First-principles data

We ran Tersoff (force field) on 3C-SiC (space group F-43m) (at 10 GPa) and found that its cell volume per atom is 10 Å^3/atom. Measurements on SiC (F-43m) at ambient pressure find a volume of 10.35 Å³/atom (diffraction). We ran GFN1-xTB (tight binding) on IrCo2NiSi8 (space group R3m) and found that its cell volume per atom is 15 Å^3/atom. We ran PET-MAD-S 1.6 (machine-learned potential) on Cr3TaCN3 (space group P3m1) (+1.6% uniaxial strain along [0001]) and found that its cell volume per atom is 9 Å^3/atom. When Ag2NiO2 (space group R-3m) is calculated with GGA-PBE, the cell volume per atom is 12 Å^3/atom. In the lab, it shows a volume of 11.82 Å³/atom (diffraction).